{"compound": "In7As2Sb5", "space_group": "C2/m", "system": "Ge substituting for As, 1 in 6", "method": "DFT-PBEsol", "remark": "doubtful: it relaxed to a cell whose proportions differ from the given one's by over 8%", "substitutional energy [eV]": 0.59}
{"compound": "Y2Sc2CSb2(100)", "space_group": "I4/mmm", "system": "11.1 Å film", "method": "DFT-r2SCAN", "density of states within about 0.2 eV of the Fermi energy [states/eV per atom]": 0.845}
{"compound": "Ti4C2AsP", "space_group": "P-6m2", "method": "DFT-HSE06", "theoretical bandgap energy [eV]": 0.00}
{"compound": "Y8Bi2Te3S3", "space_group": "C2/m", "method": "DFT-PBEsol", "density of states within about 0.4 eV of the Fermi energy [states/eV per atom]": 0.405, "excess enthalpy over a mechanical mixture of Cmmm Y4BiTe3 and Cmmm Y4BiS3 [meV atom⁻¹]": 67.92}
{"compound": "TaRu2Pt intermetallic", "space_group": "P4/mmm", "system": "neutral Pt vacancy (V(Pt)), 32-atom cell, from the pure elements", "method": "r2SCAN+SOC", "remark": "doubtful: it includes the strain energy of another functional's geometry", "ΔEf [eV]": 4.06}
{"compound": "BaZrO3", "space_group": "Imma", "system": "Bi substituting for Zr, 1 in 8", "method": "DFT-PBEsol", "theoretical widest band gap in the vicinity of the Fermi level [eV]": 1.264, "theoretical energy separation between the highest filled and lowest empty states [eV]": 0.000, "expt.": "undoped BaZrO3 (cubic perovskite, Pm-3m): band gap 5.3 eV"}
{"compound": "Nb2Mo2S7Se", "space_group": "Pm", "system": "N substituting for S (site 2 of 7), 1 in 14", "method": "HSE06+D3(BJ)", "density of states within about 0.4 eV of the Fermi energy [states/eV per atom]": 0.270}
{"compound": "Al2GeTe", "space_group": "I-42d", "method": "HISS", "theoretical widest band gap in the vicinity of the Fermi level [eV]": 1.857, "theoretical energy separation between the highest filled and lowest empty states [eV]": 1.857}
{"compound": "lanthanum thallium iodide LaTlI", "system": "La-site Sc (Sc(La)) in a sheet, 1 in 8", "method": "DFT-r2SCAN", "ionization potential (IP) [eV]": 4.12}
{"compound": "Sc5PtPd2 intermetallic", "space_group": "Fmmm", "system": "neutral Pd-on-Pt antisite (Pd(Pt)), 32-atom cell, from the pure elements", "method": "DFT (LDA)", "remark": "doubtful: it includes the strain energy of another functional's geometry", "ΔEf [eV]": 0.92}
{"compound": "InSbNb2O8", "space_group": "C2", "method": "DFT-HSE06", "theoretical bandgap energy [eV]": 2.21}
{"compound": "AlB2", "space_group": "P6/mmm", "system": "Ir substituting for Al, 1 in 24", "method": "PET-OMat-S (machine-learned potential)", "substitutional energy [eV]": 0.44}
{"compound": "Pt2CuAl intermetallic", "space_group": "P4/mmm", "system": "Cu-site Ga (Ga(Cu)), 1 in 8", "method": "HSEsol", "density of states within about 0.4 eV of the Fermi energy [states/eV per atom]": 0.173}
{"compound": "ordered Ga0.6Al0.4P0.8Sb0.2", "space_group": "Imm2", "method": "DFT-r2SCAN", "electron band mass [m_0]": 0.23}
{"compound": "YScCu2Ga2 intermetallic", "space_group": "P-3m1", "system": "(11-20) surface plane, 6.4 Å film", "method": "HSE12", "remark": "doubtful: it includes the strain energy of another functional's geometry", "γ_surf [J/m^2]": 1.67}
{"compound": "Pt2Pd2Sn", "space_group": "C2/m", "system": "(110) surface, 10.2 Å film", "method": "r2SCAN+SOC", "density of states within about 0.2 eV of the Fermi energy [states/eV per atom]": 0.711}
{"compound": "La3Pd intermetallic", "space_group": "Cmcm", "method": "optB86b-vdW", "remark": "doubtful: it includes the strain energy of another functional's geometry", "formation enthalpy [eV atom⁻¹]": -0.40}
{"compound": "calcium magnesium mercury arsenide CaMgHg2As2", "space_group": "P1", "method": "DFT-HSE06", "theoretical bandgap energy [eV]": 0.28}
{"compound": "MoCr8", "space_group": "I4/mmm", "system": "(101) surface, 5.4 Å film", "method": "DFT-r2SCAN", "avg. NN distance rNN [Å]": 2.239, "vertical distance between the film's topmost and bottommost nuclei [Å]": 4.207, "shortest interatomic distance [Å]": 2.166}
{"compound": "γ-indium monoselenide", "system": "Se-site Fe (Fe(Se)) (site 1 of 2), 1 in 14", "method": "TASK", "total spin moment ms of the cell [Bohr magnetons]": 4, "maximum atom-resolved spin moment [Bohr magnetons]": 3.448}
{"compound": "Cu2MnGeS4", "space_group": "I-42m", "system": "Cu-site Hg (Hg(Cu)), 1 in 8", "method": "AM05", "total spin moment ms of the cell [Bohr magnetons]": 19, "maximum atom-resolved spin moment [Bohr magnetons]": 4.162}
{"compound": "ordered MoS1.5Se0.5", "space_group": "P-6m2", "method": "r2SCAN+D3(BJ)", "a-axis lattice constant [Å]": 3.200, "cell parameter along the c axis [Å]": 25.02}
{"compound": "PdAuAg4 intermetallic", "space_group": "C2/m", "system": "(010) surface plane, 4.1 Å film", "method": "DFT-PBEsol", "remark": "doubtful", "density of states within about 0.2 eV of the Fermi energy [states/eV per atom]": 0.305}
{"compound": "AsP", "space_group": "R-3m", "system": "sheet, 2 layers", "method": "HSEsol", "theoretical bandgap energy [eV]": 1.78, "expt.": "bulk AsP (alloy, Cmce): band gap 0.23 eV (FTIR absorption)"}